Computed values

DFT-PBEsol run on Zn4MgS4Se in R3m, +2.4% biaxial strain in the (0001) plane finished: lattice constant a = 3.958 Å, unit-cell parameter c = 46.77 Å, calculated density = 3.871 g cm⁻³, mean nearest-neighbour (NN) spacing = 2.359 Å, minimum first-shell coordination distance d_min of S = 2.320 Å, maximum first-shell S–neighbour separation r_max = 2.455 Å
rev-vdW-DF2 run on ZnSnS2 in R-3m, +2% uniaxial strain along [0001] finished: lattice constant a = 3.840 Å, unit-cell parameter c = 47.62 Å, calculated density = 4.066 g cm⁻³, mean nearest-neighbour (NN) spacing = 2.466 Å, minimum first-shell coordination distance d_min of Zn = 2.298 Å, maximum first-shell Zn–neighbour separation r_max = 2.298 Å
DFT-PBEsol run on NiCoIrSi6 in I4mm, at 6 GPa finished: lattice constant a = 3.776 Å, unit-cell parameter c = 16.55 Å, calculated density = 6.729 g cm⁻³, mean nearest-neighbour (NN) spacing = 2.306 Å, avg. NN distance at the Ir site (8 neighbors) = 2.424 Å
DFT (LDA) run on Sn2Ni2ZrHf in R3m, +1% uniaxial strain along [0001] finished: lattice constant a = 4.224 Å, unit-cell parameter c = 20.96 Å, calculated density = 9.605 g cm⁻³, mean nearest-neighbour (NN) spacing = 2.592 Å, minimum first-shell coordination distance d_min of Ni = 2.589 Å, maximum first-shell Ni–neighbour separation r_max = 2.632 Å
DFT (r2SCAN) run on TaNbN2 in Amm2 finished: lattice constant a = 5.612 Å, lattice constant b = 2.961 Å, unit-cell parameter c = 15.38 Å, calculated density = 11.76 g cm⁻³, mean nearest-neighbour (NN) spacing = 2.199 Å, minimum first-shell coordination distance d_min of N = 2.189 Å
DFT-PBE run on CrNiAs in P-62m, -1.2% biaxial strain in the (0001) plane finished: lattice constant a = 6.141 Å, unit-cell parameter c = 3.667 Å, calculated density = 7.721 g cm⁻³, mean nearest-neighbour (NN) spacing = 2.397 Å, minimum first-shell coordination distance d_min of Cr = 2.502 Å, maximum first-shell Cr–neighbour separation r_max = 2.854 Å; vs measured: unstrained CrNiAs (P-62m): a = 6.113, c = 3.659 Å (298 K, powder X-ray diffraction)
PBE+D3(BJ) run on Pd3Bi2AlI2 in I-4m2, at 4.5 GPa finished: lattice constant a = 3.666 Å, unit-cell parameter c = 27.12 Å, calculated density = 9.277 g cm⁻³, mean nearest-neighbour (NN) spacing = 2.788 Å, minimum first-shell coordination distance d_min of I = 3.063 Å, maximum first-shell I–neighbour separation r_max = 3.063 Å
DFT-PBE run on AgMo2KC2 in P-6m2, +0.75% uniaxial strain along [0001] finished: lattice constant a = 3.152 Å, unit-cell parameter c = 11.04 Å, calculated density = 6.343 g cm⁻³, mean nearest-neighbour (NN) spacing = 2.327 Å, minimum first-shell coordination distance d_min of K = 2.917 Å, maximum first-shell K–neighbour separation r_max = 3.152 Å